Computed values

When Ga2HfMgO6 (R3) is calculated with mBJ, the calculated VBM–CBM gap is 5.75 eV. We ran optB86b-vdW on neutral zirconium on the copper site (ZrCu) in CuRh2Zr (Fm-3m) (supercell size: 32 atoms) and found that its D(E) averaged from about 0.4 eV below to about 0.4 eV above E_F is 0.470 states/eV per atom. When the neutral cesium vacancy (VCs) in CsGaP (Immm) (30-atom simulation cell, with respect to the elemental phases) is calculated with HSE06 (remark: doubtful: it includes the strain energy of another functional's geometry), the E_form is 1.79 eV. When the neutral cadmium vacancy (VCd) (site 3 of 4) in Cd4Mg2Se7Zn (R3m) (42-atom simulation cell, with respect to the elemental phases) is calculated with rev-vdW-DF2 (remark: doubtful: it includes the strain energy of another functional's geometry), the E_form is 3.11 eV. When FeIr3Rh12 (P4/mmm) is calculated with HSE06, the net spin magnetisation per cell is 4.743 μ_B and the maximum local spin moment is 3.758 μ_B. We ran optPBE-vdW on the (010) face of LaSb6Y5 (C2/m) (19.6 Å thick layer) (remark: doubtful: it includes the strain energy of another functional's geometry) and found that its surface energy is 1.17 J/m². When nickel on the platinum site (NiPt) in CoGe4Pt (R-3m) (sublattice concentration 1/4) is calculated with r²SCAN-L, the D(E) averaged from about 0.4 eV below to about 0.4 eV above E_F is 0.335 states/eV per atom. We ran HSE06 on the neutral nitrogen interstitial (N_i) in InMg14Sn (P4/mmm) (supercell size: 32 atoms) and found that its D(E) averaged from about 0.4 eV below to about 0.4 eV above E_F is 0.347 states/eV per atom. We ran HSE06 on aluminum on the germanium site (AlGe) (4-fold site) in a sheet of Ge2Te3 (3.57% Al-doped) and found that its D(E) averaged from about 0.4 eV below to about 0.4 eV above E_F is 0.342 states/eV per atom. We ran LDA on Cd4STe3 (Pmn2_1) and found that its bulk modulus K is 49 GPa. We ran HSE06 on the (11-20) face of CuIn2Ni2 (P3m1) (4.2 Å thick layer) (remark: doubtful: it includes the strain energy of another functional's geometry) and found that its surface energy is 1.08 J/m². When a (110) film of HfMn3Ta2 (about 9 Å thick, with rhenium in place of the outermost manganese) is calculated with PBEsol, the D(E) averaged from about 0.2 eV below to about 0.2 eV above E_F is 0.934 states/eV per atom. We ran HSEsol on the (010) face of Pd11V (Cmmm) (11.6 Å thick layer) and found that its D(E) averaged from about 0.2 eV below to about 0.2 eV above E_F is 0.746 states/eV per atom. When W (Im-3m) is calculated with PBEsol, the atomic volume is 15.7 A^3/atom. When W (Im-3m) is measured, the volume is 15.85 Å³/atom (298 K, diffraction). When the (110) face of AlMgPt2 (P4/mmm) (10.2 Å thick layer) is calculated with HSE12s+SOC, the D(E) averaged from about 0.2 eV below to about 0.2 eV above E_F is 0.321 states/eV per atom. We ran HSE12s on the (001) face of AsHfRh (Pnma) (11.3 Å thick layer) and found that its calculated VBM–CBM gap is 0.00 eV. We ran HSE06 on neutral iron on the germanium site (FeGe) in FeGe2Ti6 (P-62m) (supercell size: 27 atoms) and found that its D(E) averaged from about 0.4 eV below to about 0.4 eV above E_F is 0.645 states/eV per atom, its spin polarisation of the electronic states near the Fermi level is 0.22 %, its net spin magnetisation per cell is 1.178 μ_B and its maximum local spin moment is 3.004 μ_B. We ran PBEsol on the neutral hydrogen interstitial (H_i) in As2InSr2 (Cc) (30-atom simulation cell, with respect to the elemental phases) and found that its E_form is -0.27 eV. We ran r2SCAN on the neutral nitrogen vacancy (VN) (next to 4 In) in Al2AsIn4N5 (Cm) (36-atom simulation cell, with respect to the elemental phases) and found that its E_form is 1.73 eV. We ran r²SCAN+rVV10 on zinc on the lithium site (ZnLi) in Cd2GaLiSe4 (I-4) (sublattice concentration 1/4) (remark: doubtful: it includes the strain energy of another functional's geometry) and found that its ΔE_sub is 2.24 eV. When the (110) surface of ScZr4N5 (I4/m) (20.3 Å film) is calculated with PBEsol, the E_vac − E_F is 2.37 eV. When CoHf2Sn (P2_1/m) is calculated with PBEsol, the D(E) averaged from about 0.2 eV below to about 0.2 eV above E_F is 0.850 states/eV per atom. When HfNi2Ti (R-3m) is calculated with HSE06, the calculated VBM–CBM gap is 0.00 eV. We ran LDA on BiLa4Mg4O2Sb3 (Amm2) and found that its D(E) averaged from about 0.4 eV below to about 0.4 eV above E_F is 0.480 states/eV per atom. When the (10-10) face of Al3RhSn2Y3 (P-62m) (12.4 Å thick layer) is calculated with HSE06, the D(E) averaged from about 0.2 eV below to about 0.2 eV above E_F is 0.339 states/eV per atom. When arsenic on the phosphorus site (AsP) in B1 InP (sublattice concentration 1/27) is calculated with r2SCAN (remark: doubtful), the D(E) averaged from about 0.4 eV below to about 0.4 eV above E_F is 0.378 states/eV per atom. When AgAl6Cu3 (P3m1) is calculated with r2SCAN, the D(E) averaged from about 0.4 eV below to about 0.4 eV above E_F is 0.241 states/eV per atom. When Sn substituting for Sb (site 3 of 4) in In5Al2Sb7 (Imm2) (1 in 14) is calculated with r2SCAN, the lattice constant a is 4.562 Å, the lattice constant b is 31.99 Å, the unit-cell parameter c is 6.411 Å, the average of the 4 shortest interatomic distances from the doping site is 2.783 Å and the ΔV/V (per-atom volumes) is 0.015 %. When the (010) face of AgIn5 (Cmmm) (6.5 Å thick layer) is calculated with PBEsol, the D(E) averaged from about 0.2 eV below to about 0.2 eV above E_F is 0.636 states/eV per atom. When a sheet of SbScSe2Te (Cm) (1 layer thick) is calculated with HSE06+D3 (remark: doubtful), the ionisation energy is 5.09 eV. When ZrPtPd2 (P4/mmm) is calculated with HSE06 (remark: doubtful: the average over energy may be far from the value at the Fermi level itself, and can even change the other way), the D(E) averaged from about 0.4 eV below to about 0.4 eV above E_F is 0.338 states/eV per atom. When the (11-20) face of Cu2GeSnY2 (P3m1) (4.4 Å thick layer) is calculated with MACE-MPA-0 (machine-learned potential), the surface energy is 1.16 J/m².